Simulation summary

| Compound | Space group | Case | Method | Remark | Result | experimental value |
|---|---|---|---|---|---|---|
| W3TiC2Ge2 | P3m1 | - | rMS-RPBEl | - | DOS near E$_{F}$ (about ±0.2 eV) 0.374 states/eV per atom | - |
| Ti$_{3}$Si$_{5}$C$_{8}$ | P3m1 | +1% isotropic strain within the (11$\bar{2}$0) plane | DFT-r2SCAN | - | E$_{strain}$ 2.980 meV atom⁻¹; half-trace of the in-plane stress tensor (compression negative) 4.280 GPa | - |
| C$_{14}$H$_{6}$Mn$_{2}$O$_{6}$ | P$\bar{1}$ | - | HSE06+D3 | - | calculated band gap E$_{g}$ 3.95 eV | - |
| Zn$_{2}$LiSbSe$_{4}$ | I$\bar{4}$2m | - | DFT-HSE06 | - | calculated band gap E$_{g}$ 1.37 eV | - |
| tetragonal tungsten bronze Nb$_{5}$LaK$_{2}$O$_{15}$ | P4/mbm | -1.2% isotropic strain within the (001) plane | DFT-r2SCAN | without LO-TO splitting | highest Γ-point phonon frequency 949 1/cm | - |
| CuNa$_{5}$N$_{2}$ | I4/mmm | ε_[001] = +1%, uniaxial | DFT-r2SCAN | - | a 6.701 Å; c-axis length 8.247 Å; ρ 1.852 g/cm^3; mean nearest-neighbor separation 2.168 Å; d$_{min}$(Na–first shell) 2.269 Å; maximum distance from Na to its first-shell neighbors 2.378 Å | - |
| Mo$_{4}$Ta$_{3}$Nb$_{2}$ | P$\bar{3}$m1 | - | AM05 | - | calculated band gap E$_{g}$ 0.00 eV | - |
| FrKMnF5 | Pmmm | +1.8% shear strain between [001] and [100] | DFT-r2SCAN | - | magnetic moment 0.00 μB per atom | - |
| ReOF$_{4}$ | C2/c | - | r²SCAN+rVV10 | doubtful: two programs disagree under rVV10 | maximum local spin moment 0.438 μ_B | - |
| GaZnPdIr$_{2}$FeTi$_{2}$ | I2$_{1}$2$_{1}$2$_{1}$ | ε_[100] = +1.2%, uniaxial | SevenNet-l3i5 (machine-learned potential) | doubtful: it relaxed to a cell whose proportions differ from the given one's by over 8% | volume 14.2 Å³/atom | - |
| AlCr$_{2}$Ti$_{2}$C$_{3}$ | P6$_{3}$/mmc | - | DFT-r2SCAN | - | DOS near E$_{F}$ (about ±0.4 eV) 0.406 states/eV per atom; electron spin polarization in an energy window around E$_{F}$ 27.23 %; maximum local spin moment 1.924 μ_B | - |
| AlIn$_{3}$NAs$_{3}$ | R3m | - | DFT-r2SCAN | - | enthalpy of formation -0.13 eV per atom | - |
| Fe$_{3}$Ta | Pm$\bar{3}$m | - | MS-B86bl | - | calculated band gap E$_{g}$ 0.00 eV | - |
| LiGdMg$_{2}$ | I4/mmm | - | DFT-PBEsol | - | bulk modulus 31 GPa | - |
| ZnSe | P6$_{3}$mc | - | MACE-MPA-0 (machine-learned potential) | - | volume 23.8 Å³/atom | ZnSe (F-43m): volume 22.76 Å³/atom (diffraction) |
| C12H12Br2Cl2AuN2 | P-1 | - | optB88-vdW | - | DOS near E$_{F}$ (about ±0.4 eV) 0.091 states/eV per atom | - |
| Ga$_{2}$HgS$_{2}$Se$_{2}$ | P1 | - | DFT-r2SCAN | - | effective mass of electrons 0.17 m₀ | - |
| ordered Cs$_{0.5}$K$_{0.5}$GeH$_{3}$ | Pm | - | DFT (LDA) | - | volume 16.8 Å³/atom | - |
| NiYO$_{2}$ | P4/mmm | with the lattice vectors of LaNiO$_{2}$ | DFT-r2SCAN | - | DOS near E$_{F}$ (about ±0.2 eV) 0.133 states/eV per atom; electron spin polarization in an energy window around E$_{F}$ 52.43 % | - |
| ordered In$_{0.5}$Ga$_{0.5}$S | P3m1 | with the lattice vectors of InGaSe$_{2}$ | HSEsol | - | calculated minimum direct energy gap 1.366 eV; harmonic mean of the directional hole effective masses 0.723 m₀ | - |
| IrNiGe$_{2}$ | P2$_{1}$/c | -0.75% isotropic strain within the (001) plane | DFT-r2SCAN | - | a 6.799 Å; b-axis length 6.071 Å; c-axis length 5.564 Å; ρ 11.46 g/cm^3; mean nearest-neighbor separation 2.394 Å; d$_{min}$(Ge–first shell) 2.357 Å | - |
| RhFeTaTi | F$\bar{4}$3m | - | BLYP | - | DOS near E$_{F}$ (about ±0.2 eV) 1.103 states/eV per atom; avg. Fermi velocity v$_{F}$ 3.184 10⁵ m/s; electron spin polarization in an energy window around E$_{F}$ 17.86 %; maximum local spin moment 1.451 μ_B | - |
| RuV$_{5}$Ge$_{2}$ | P$\bar{4}$m2 | ε_[100] = -2.4%, uniaxial | v2-sregTM | - | DOS near E$_{F}$ (about ±0.2 eV) 0.545 states/eV per atom | - |
| OsMn$_{3}$Y$_{2}$Si$_{4}$ | P$\bar{4}$m2 | - | PBEsol+SOC | - | magnetic moment 0.59 μB per atom | - |